- In2Al (001) in C2/c, 13.3-Å-thick slab: PBEsol+D3(BJ) (remark: doubtful: it includes the strain energy of another functional's geometry) specific surface energy 0.95 J/m^2
- NbCoP (010) in Pnma, 7.1-Å-thick slab: HISS (remark: doubtful: it includes the strain energy of another functional's geometry) specific surface energy 2.90 J/m^2
- Ca2Ag4Zn3Al in C222, Cd replacing Zn (Cd_Zn) (8-fold site), substitution level 1/9: r2SCAN a-axis lattice constant 5.935 angstrom, unit cell dimension b 5.974 angstrom, unit-cell parameter c 11.56 angstrom, mean dopant–neighbour distance over the 8 closest atoms 2.881 angstrom, change in average atomic volume 1.315 %
- Mg2ScPd in F-43m, (110) surface, 7.1 Å film: PBEsol average DOS within approximately ±0.2 eV of the Fermi level 0.890 states/eV per atom
- MoRh in P4/mmm, (110) surface, 5.8 Å film: HSE06 electron work function 4.42 eV
- FeB4 in P63/mmc, (10-10) surface, 4.9 Å film: r2SCAN average nearest-neighbor distance 1.786 angstrom, film thickness (nucleus to nucleus) 3.563 angstrom, separation of the closest pair of atoms 1.692 angstrom
- Ag4Zn5 (100) in I4/mmm, 4.1-Å-thick slab: r2SCAN electron work function 4.01 eV
- AgCuGa in P-6m2: HSE06 average DOS within approximately ±0.4 eV of the Fermi level 0.249 states/eV per atom
- Hf3Fe2Cu (110) in P4/mmm, 6.6-Å-thick slab: r2SCAN electron work function 4.21 eV
- BaMgAu2Al2 in P-3m1: PBEsol volume 22.6 Å3/atom
- Ca2PtCuAl4 in Pm: r2SCAN+SOC average DOS within approximately ±0.4 eV of the Fermi level 0.361 states/eV per atom
- Rb4SeTe (11-20) in R-3m, 8.7-Å-thick slab: N12-SX IP 3.71 eV
- Mg4Sn3Ge3O16 in P3m1, neutral H interstitial, 26-atom cell, from the pure elements: r2SCAN defect formation enthalpy ΔH_f 1.19 eV
- TiAu4 in I4/m: LDA+SOC (remark: doubtful: the average over energy may be far from the value at the Fermi level itself, and can even change the other way) average DOS within approximately ±0.4 eV of the Fermi level 0.754 states/eV per atom
- KHS in Pmc21, (110) surface, 4.1 Å film: LDA IP 4.47 eV
- ZnTa2O6 in P4_2/mnm, Zr replacing Ta (Zr_Ta), substitution level 1/8: r2SCAN a-axis lattice constant 4.753 angstrom, unit-cell parameter c 9.248 angstrom, mean dopant–neighbour distance over the 6 closest atoms 2.084 angstrom, change in average atomic volume 1.235 %
- Ca3Co4Ga2 in C2/m: PBEsol B_0 76 GPa
- In2Al3GaP6 in Cm: r2SCAN mean nearest-neighbour (NN) distance of gallium for a coordination number of 4 2.450 angstrom, mean nearest-neighbour (NN) distance of aluminum for a coordination number of 4 2.449 angstrom
- CrOF3 in P4_1: HSE06 calculated maximum gap around the Fermi energy 4.098 eV, calculated electronic gap between occupied and empty levels 4.098 eV, maximum atom-resolved spin moment 0.938 μ_B
- Ba2YCu4O8 in Cmmm, Co replacing Cu (Co_Cu) (site 1 of 2), Co doping level: 25%: rev-vdW-DF2 average DOS within approximately ±0.4 eV of the Fermi level 0.337 states/eV per atom, DOS spin polarization near E_F -36.01 %
- Ga2Al3O8 in C2/m, N substituting for O (site 1 of 3), 1 in 16: HSE06 (remark: doubtful: this method may have relaxed the cell to another structure than the given one) average DOS within approximately ±0.4 eV of the Fermi level 0.090 states/eV per atom
- TaNiAl6 in C2: r2SCAN mean nearest-neighbour (NN) distance of tantalum for a coordination number of 12 2.804 angstrom
- FePd5Cu6 (001) in Immm, 5.7-Å-thick slab: WC average DOS within approximately ±0.2 eV of the Fermi level 0.631 states/eV per atom, DOS spin polarization near E_F -41.08 %, maximum atom-resolved spin moment 3.219 μ_B
- GdBi2O4Cl in P4/mmm, Sn replacing Bi (Sn_Bi), 12.5% Sn doping, -3% biaxial strain in the (001) plane: DD-r2SCANH (remark: doubtful) calculated maximum gap around the Fermi energy 2.045 eV [lab value: undoped GdBi2O4Cl (P4/mmm): band gap 2.34 eV (powder, diffuse reflectance)]
- InGaZnO4 in R3m, Tl replacing Zn (Tl_Zn), substitution level 1/4: r2SCAN substitution energy E_sub 3.14 eV
- In2Sn5 (100) in Immm, 8.5-Å-thick slab: r2SCAN average nearest-neighbor distance 3.038 angstrom, film thickness (nucleus to nucleus) 7.617 angstrom, separation of the closest pair of atoms 2.891 angstrom
- CaIrO4 (010) in P2_1/c, 5.1-Å-thick slab: HSE06 IP 6.53 eV
- Rh4Cu (110) in I4/m, 4.2-Å-thick slab: r2SCAN specific surface energy 2.76 J/m^2
- Al3B2As5 in I-4m2, neutral Al vacancy (V_Al) (site 1 of 2), 50-atom host supercell: r2SCAN total magnetization of the cell 0.949 μ_B, maximum atom-resolved spin moment 0.178 μ_B
- Ni2SnO4 in Fd-3m: rSCAN maximum atom-resolved spin moment 1.652 μ_B
- K2TaNbO6 in Cm, neutral O vacancy (V_O) (site 4 of 4), pure-element reservoirs, 30-atom supercell: r2SCAN+D3(BJ) (remark: doubtful: it includes the strain energy of another functional's geometry) defect formation enthalpy ΔH_f 6.42 eV
- Zr2Co3Si5 in C2/c, Al replacing Si (Al_Si) (site 1 of 3), substitution level 1/20: HSE06 substitution energy E_sub 0.59 eV